DFT results

r²SCAN+U run on tetragonal CoAg2F6 (P42/mnm) finished: V/N = 13.9 A^3/atom
r2SCAN run on Ti2AlC0.5N0.5 (P63/mmc), statistically disordered mixed crystal finished: V/N = 13.4 A^3/atom
r²SCAN+U run on SrMo0.75Fe0.25O3 (P4/mmm), random alloy finished: V/N = 12.6 A^3/atom
r2SCAN run on orthorhombic InNi2La2 (Pbam) finished: V/N = 22.9 A^3/atom
r2SCAN run on Mg(Ta0.643Bi0.357)2O6 (P42/mnm), statistically disordered mixed crystal finished: V/N = 11.9 A^3/atom
r²SCAN+rVV10 run on AsTeSe4 (C2/m) finished: V/N = 25.1 A^3/atom
r²SCAN+rVV10 run on monoclinic Pb2SrO2Br2 (C2/m) finished: V/N = 25.3 A^3/atom
r²SCAN+U run on triclinic BiMnO5As (P-1) finished: V/N = 13.9 A^3/atom
r2SCAN run on rock-salt TaC (Fm-3m) finished: V/N = 11.1 A^3/atom; vs measured: volume 11.04 Å³/atom (diffraction)
r²SCAN+rVV10 run on hexagonal AuBaP (P63/mmc) finished: V/N = 25.4 A^3/atom
r²SCAN+rVV10 run on rhombohedral ordered Ba0.25Ca0.75I2 (R-3m) finished: V/N = 43.3 A^3/atom
r2SCAN run on (Gd0.25Y0.75)2Ti2O7 (Fd-3m), statistically disordered mixed crystal finished: V/N = 11.8 A^3/atom
r²SCAN+rVV10 run on Al0.933Mn0.067Sb (F-43m), statistically disordered mixed crystal finished: V/N = 29.2 A^3/atom
r2SCAN run on cubic NiBi12O20 (I23) finished: V/N = 16.0 A^3/atom
r²SCAN+U run on Ca0.375Sr0.625V4O9 (P4/n), statistically disordered mixed crystal finished: V/N = 12.9 A^3/atom
r2SCAN run on Cr0.5Mn0.5As (P63/mmc), statistically disordered mixed crystal finished: V/N = 17.3 A^3/atom